monoclinic C16H8F4N2S2 in #14 by r2SCAN+rVV10 => volume per atom 11.1 Å³/atom
La2Ni4AsP3 in P-4m2 by r2SCAN => volume per atom 15.8 Å³/atom
orthorhombic cerium rhenium carbide Ce2ReC2 in #62 by r2SCAN => volume per atom 17.4 Å³/atom
triclinic ordered VBr1.5Cl1.5 in #1 by r2SCAN+U+rVV10 => volume per atom 26.2 Å³/atom
orthorhombic Hf-Zr-Al compound Hf3Zr2Al in #65 by r2SCAN => volume per atom 21.4 Å³/atom
rhombohedral praseodymium cobalt boride Pr5Co2B6 in #166 by r2SCAN => volume per atom 16.7 Å³/atom [expt.: volume 16.35 Å³/atom (diffraction)]
Mg4RhPt3 in P4/mmm by r2SCAN => volume per atom 15.2 Å³/atom
Nb4InGaB2 in P-6m2 by r2SCAN => volume per atom 15.8 Å³/atom
tetragonal Ba-Pt-Cu-In compound Ba2Pt4CuIn3 in #115 by r2SCAN => volume per atom 23.4 Å³/atom
orthorhombic Eu-Cu-Al compound Eu2Cu5Al5 in #47 by r2SCAN => volume per atom 16.8 Å³/atom
tetragonal yttrium manganese iridium germanide YMnIrGe2 in #119 by r2SCAN => volume per atom 17.5 Å³/atom
rhombohedral sodium lithium bismuth bromide NaLi2BiBr6 in #146 by r2SCAN+rVV10 => volume per atom 27.4 Å³/atom
tetragonal Sr-Hf-Pt compound SrHf2Pt2 in #139 by r2SCAN => volume per atom 23.4 Å³/atom
triclinic iron vanadium molybdenum oxide FeVMoO7 in #2 by r2SCAN+U => volume per atom 14.4 Å³/atom [expt.: volume 14.30 Å³/atom (153 K, diffraction)]
InSb2Te in C2/m by r2SCAN+rVV10 => volume per atom 29.6 Å³/atom
LaNi3In6 in Pmmn by r2SCAN => volume per atom 20.1 Å³/atom [expt.: volume 20.12 Å³/atom (diffraction)]